DFT (r2SCAN) predicts that AlHf2TaN4 (P63mc) has a magnetization M of 0.00 Bohr magnetons per atom. r²SCAN+rVV10 predicts that Li3GaAl2As2Te2Br2 (P-4m2) has a magnetization M of 0.00 Bohr magnetons per atom. the study of a molecule's splitting in DFT (r²SCAN, on a path from the gas that only a learned potential relaxed) gives the (113) surface plane of MoRe2As7 (Cmce) (remark: on (113)) a r²SCAN barrier height E_b for dissociative chemisorption of gaseous H2 of 0 eV. DFT (r2SCAN) predicts that PdPt5 (P-3m1) has a formation energy of 0.00 eV per atom. an estimate of Ce³⁺'s light (r²SCAN+U ΔSCF and a learned potential's force constants) predicts that Sr6MgHf(BO3)6 (R-3) has an estimated Ce³⁺ Stokes shift of 0.61 eV and an estimated bandwidth of each component of the Ce³⁺ emission doublet at 300 K of 318 meV. DFT (r2SCAN) gives Zr36Ni11BiN12 (Pmm2) an energy above the convex hull of competing phases of 17 meV atom⁻¹ and a D(E_F) of 0.54 per eV per atom. hybrid DFT (HSE06) predicts that Tl2Cd5Te8 (I-4m2) has a calculated smallest valence-to-conduction band separation at the same k-point of 0.77 eV. DFT (r2SCAN) gives NaRh3O6 (Cmcm) (remark: the magnetic order is undecided) a maximum on-site magnetic moment of 0.12 μB, a volume magnetization μ_0M of 0.06 T, an absolute spin polarisation at the Fermi level of 41 % and a min(E_non-FM) − E_FM of 0.0 meV per magnetic atom. DFT (r2SCAN) predicts that the (100) surface plane of Gd7HfV7SiO32 (Fmm2) (remark: perhaps lowered by a distortion) has a surface energy γ of 1.62 J/m2. DFT (r2SCAN) predicts that ZrCuSi2 (P4/nmm) has an area-weighted mean surface energy from the Wulff construction of 1.64 J/m2, a fractional area of the dominant set of symmetry-equivalent faces on the Wulff polyhedron of 40 %, a flatness of the Wulff construction of 1, a crystal elongation from the Wulff construction of 1.14, a Wadell sphericity of the Wulff polyhedron of 0.94 and an E_form (5 nm NP) of -0.335 eV per atom. DFT (PBEsol) gives KY4Th3As6Te2 (R-3m) a B_0 of 67 GPa. r²SCAN+U gives the (001) surface plane of Y8W11O46 (P2) (on: anion) an anion-site hydrogen adsorption energy ΔE_ads of -3.27 eV. r²SCAN+rVV10 predicts that Sn3As2Te2S4 (R-3m) has a rigidity modulus of 26 GPa and a modulus of elasticity in tension of 66 GPa. DFT (r2SCAN) gives Pr3Sm2Ge3 (P4/m) (remark: 4f moments left out) a magnetization M of 0.34 Bohr magnetons per atom. DFT (PBEsol) predicts that Ac3MgIr (Cmcm) has a magnetization M of 0.00 Bohr magnetons per atom. an optimally tuned hybrid (PBE-based, with a spin-orbit correction) predicts that NaSrCaInO4 (P2/c) has a calculated smallest vertical gap minus fundamental gap at the optimally tuned hybrid level of 0.09 eV. r²SCAN+rVV10 predicts that Mg5Zn2AlSbTe7 (Pmm2) has a ρ_calc of 4.27 g/cm^3, an energy above the convex hull of competing phases of 18 meV atom⁻¹ and a cohesion energy of 3.07 eV per atom. r²SCAN+rVV10 predicts that CsPaP2 (R-3m) has an atomic volume of 30.6 Å³/atom. r²SCAN+rVV10 gives the (210) surface plane of Y3AsSe3 (Pm-3m) (remark: may be polar) a surface energy γ of 1.00 J/m2. r²SCAN+U gives the (010) surface plane of NiAlBO4 (Pnma) a surface energy γ of 1.43 J/m2. DFT (r2SCAN) predicts that Na4Hf3Ti9N16 (Pm) has a B_0 of 176 GPa. hybrid DFT (HSE06) predicts that actinium phosphide (Fm-3m) has an atomic volume of 31.1 Å³/atom. DFT (r2SCAN) predicts that MnFeCoSb (P21/m) has an area-weighted mean surface energy from the Wulff construction of 0.91 J/m2, a fractional area of the dominant set of symmetry-equivalent faces on the Wulff polyhedron of 26 %, a flatness of the Wulff construction of 1.15, a crystal elongation from the Wulff construction of 1.36, a Wadell sphericity of the Wulff polyhedron of 0.88 and an E_form (5 nm NP) of 0.131 eV per atom. DFT (r2SCAN) predicts that CoNi8Cu6 (I4/m) has a maximum on-site magnetic moment of 2.06 μB, a volume magnetization μ_0M of 0.47 T, an absolute spin polarisation at the Fermi level of 66 % and a min(E_non-FM) − E_FM of 24 meV per magnetic atom. r²SCAN+rVV10 predicts that CdBeTe2 (P41212) has a ρ_calc of 5.39 g/cm^3, an energy above the convex hull of competing phases of 83 meV atom⁻¹ and a cohesion energy of 2.96 eV per atom. hybrid DFT (HSE06) gives BeThSiO5 (P21/c) a calculated smallest valence-to-conduction band separation at the same k-point of 6.61 eV. BEEF-vdW, on RPBE's structures predicts that the (001) surface of TaNbSi4 (Amm2) has an energy of adsorption E_ad of hydrogen at the BEEF-vdW level of -0.51 eV. DFT (r2SCAN) gives the (001) surface plane of BaNi8Al10 (P4/mmm) (spin polarization neglected) a workfunction of 2.00 eV. the study of adsorption in HSE06+D4 (starting from r²SCAN+rVV10's structures) gives the (110) surface plane of Ag2ScInS4 (P2/m) (slab: large) an energy of adsorption of CO from the D4-corrected HSE06 hybrid functional of -0.62 eV. r²SCAN+rVV10 predicts that BeSnP2 (Pna21) has a rigidity modulus of 55 GPa and a modulus of elasticity in tension of 134 GPa. r²SCAN0 gives NaCa6GdF16 (P-6m2) a formation energy of -4.07 eV per atom. DFT (r2SCAN) predicts that hafnium(IV) nitride (R-3m) has a formation energy of -1.79 eV per atom.